DFT results

RbLiCdO₂ (space group C2/m), (001) in-plane biaxial strain of +1% by PBEsol => volume 16.2 Å³ per atom
TaN (space group Pm-3m) by PBEsol => volume 12.5 Å³ per atom; vs observed: TaN (P6/mmm): volume = 11.28 Å³/atom (diffraction)
SiGe3 (space group R3m), -1.5% biaxial strain in the (0001) plane by MACE-MPA-0 (machine-learned potential) => volume 22.0 Å³ per atom
Mg₃AlGaSe₆ (space group R3m) by BLYP => volume 26.9 Å³ per atom